Crystal & Space group & measured & Method & V/N [Å³/atom] \\
\hline
SrIn5Sn2 & I4/mmm & - & DFT-PBEsol & 26.7 \\
F1 K1 O4 S1 Sn1 & P-1 & volume 16.49 Å³/atom (diffraction) & r2SCAN+rVV10 & 15.8 \\
B4 Lu1 Y1 & P6/mmm & - & DFT-r2SCAN & 11.6 \\
Ca2 P3 Pd4 & I-4m2 & - & DFT-r2SCAN & 17.9 \\
Al1 F6 Lu1 & R-3 & - & r2SCAN+rVV10 & 12.9 \\
Li1 N2 & P63/mmc & - & DFT-r2SCAN & 9.7 \\
Sb1 Sc3 & Pm-3m & - & DFT-PBEsol & 21.8 \\
O6 P4 S4 & R3c & O6 P4 S4 (I-4c2): volume 20.20 Å³/atom (diffraction) & r2SCAN+rVV10 & 19.4 \\
B1 Cd1 O3 Rb1 & P213 & - & DFT-HSE06 & 16.8 \\
Cs2RbKBr4 & R-3m & - & r2SCAN+rVV10 & 42.0 \\
Ge1 I4 Tl2 & P21212 & - & DFT-r2SCAN & 42.2 \\
Al2 Be1 Se4 & Fd-3m & - & r2SCAN+rVV10 & 19.4 \\
NaBe4TaO7 & F-43m & - & DFT-r2SCAN & 8.8 \\
Cu1 H4 Ni3 Sc1 & Cm & - & DFT-r2SCAN & 8.1 \\
In1 N1 Sr1 & P4/nmm & - & DFT-PBEsol & 20.3 \\
Al1 Sc2 Tc1 & Fm-3m & - & DFT-PBE & 18.1 \\
GaSeBr & Pnnm & - & HSE06+D3 & 26.7 \\
Au2 Br1 F1 & Cmm2 & - & optB86b-vdW & 21.8 \\
P2 Ti1 W1 & P63/mmc & - & DFT-PBEsol & 14.4 \\
K1 N1 Sn1 & P63mc & - & optB86b-vdW & 20.5 \\
Bi2 Hg1 Pb5 & I4/mmm & - & r2SCAN+rVV10 & 30.1 \\
Li5 O8 Sc2 Ta1 & C2 & - & DFT-r2SCAN & 9.7 \\
Na3 O4 P1 & P213 & - & DFT-r2SCAN & 12.4 \\
Mo1 S1 Se1 & P3m1 & - & r2SCAN+rVV10 & 19.3 \\